TM gives α-KrF2 (I4/mmm) (at 4 GPa) a computed lowest direct bandgap of 3.550 eV.

HSE06 hybrid DFT predicts that ordered Si₀.₅Ge₀.₅ (Pmma) (under 3 GPa) has a computed lowest direct bandgap of 1.144 eV.

evGW0@r²SCAN predicts that BeHg₃TeS₃ (R3m) has a computed lowest direct bandgap of 1.247 eV.

SCAN0 predicts that ordered PbS₀.₂Se₀.₆Te₀.₂ (R3m) has a computed lowest direct bandgap of 1.606 eV.

HSE06 hybrid DFT gives MgZn₂S₂Te (Imm2) (under uniaxial strain of -0.8% in the [100] direction) a computed lowest direct bandgap of 2.232 eV.

r²SCAN+D3(BJ) gives F (Fmmm) (under 3 GPa) (remark: doubtful: two programs disagree under rVV10) a computed lowest direct bandgap of 2.928 eV.

HISS predicts that AuCuHgSiS₄ (I4̄) has a computed lowest direct bandgap of 1.745 eV and a harmonic mean of the directional hole effective masses of 0.464 m₀.

HSE06 hybrid DFT predicts that ordered Mg₀.₂₅Zn₀.₇₅Se₀.₅Te₀.₅ (P3m1) has a computed lowest direct bandgap of 1.438 eV.

HSE06 hybrid DFT predicts that AgMg₂InO₄ (I4̄2m) has a computed lowest direct bandgap of 2.077 eV.

B3PW91 gives BaAg2TiF8 (P2/m) a computed lowest direct bandgap of 3.966 eV.

MS2 predicts that ordered Sn₀.₁₂₅Si₀.₈₇₅ (Amm2) has a computed lowest direct bandgap of 0.724 eV.

PBE0 predicts that LiTaOsPb (F4̄3m) has a computed lowest direct bandgap of 2.600 eV.

TPSSh gives KYTe₂ (P3̄m1) a computed lowest direct bandgap of 2.541 eV.

HSE06 hybrid DFT predicts that LiSr₂AgO₄ (P4/mmm) (under uniaxial strain of +1.5% in the [001] direction) has a computed lowest direct bandgap of 2.461 eV, a total energy per atom referenced to zero strain of 1.552 meV atom⁻¹ and a stress along the uniaxial loading direction (positive for tension) of 2.388 GPa.

r2SCAN meta-GGA gives Ba₂Ag₅LaSe₅S (Cm) a computed lowest direct bandgap of 1.644 eV.

TM predicts that ordered TlGaS₁.₅Te₀.₅ (P3m1) (under 0.5 GPa) has a computed lowest direct bandgap of 0.345 eV.

DD-r²SCANH gives Cs₂MgSnTe₄ (I4̄2m) a computed lowest direct bandgap of 2.715 eV.

TASK gives SbN2F5 (Immm) a computed lowest direct bandgap of 5.848 eV.

HISS+SOC predicts that MoSSe (Cm) (ε_biax = +2.25% in the (100) plane, all other strains zero) has a computed lowest direct bandgap of 1.548 eV.

r²SCAN+D3(BJ) predicts that alpha-PtO₂ (P6₃mc) (+2% equibiaxial strain in (0001)) has a computed lowest direct bandgap of 2.171 eV.

HSE06 hybrid DFT gives AlSiTe3 (C2/m) a computed lowest direct bandgap of 1.795 eV.

HSE06 hybrid DFT predicts that ordered Ga₀.₅Al₀.₅P₀.₇₅Sb₀.₂₅ (C2) has a computed lowest direct bandgap of 1.770 eV and a harmonic mean of the directional hole effective masses of 0.259 m₀.

HSE06 hybrid DFT gives Fr₂Ga₂P₂O (C2/m) (cell parameters taken from Fr₂Ga₂As₂O) a computed lowest direct bandgap of 1.608 eV.

HSE06 hybrid DFT gives Au₂HgSnS₃Te (Cm) (remark: doubtful) a computed lowest direct bandgap of 0.750 eV.

DFT-LDA predicts that HfSnO4 (Cmmm) (-1.5% biaxial strain in the (100) plane) has a computed lowest direct bandgap of 2.399 eV.

HSE06 hybrid DFT gives ordered CsMgAs₀.₅Sb₀.₅ (P4mm) a computed lowest direct bandgap of 1.616 eV.

HSE06 hybrid DFT gives Ga₄BAs₅ (R3m) a computed lowest direct bandgap of 0.636 eV and a harmonic mean of the directional hole effective masses of 0.144 m₀.

HISS predicts that ordered Zn₁.₅Cd₀.₅BiPN₄ (P1) (cell parameters taken from Zn₃CdIn₂P₂N₈) has a computed lowest direct bandgap of 2.929 eV.

HISS+SOC gives ZrSe₂Cl₂ (P1̄) a computed lowest direct bandgap of 2.488 eV.

GW (G0W0@HSE06) gives KAg₃TiSe₄ (P4̄3m) a computed lowest direct bandgap of 3.231 eV.

r2SCAN meta-GGA gives ordered AlAs₀.₆Sb₀.₄ (Imm2) a computed lowest direct bandgap of 1.027 eV.

DD-RSH-CAM predicts that 2H-SnS₂ has a computed lowest direct bandgap of 3.003 eV. When it is measured, the smallest direct gap is 2.88 eV (optical measurement).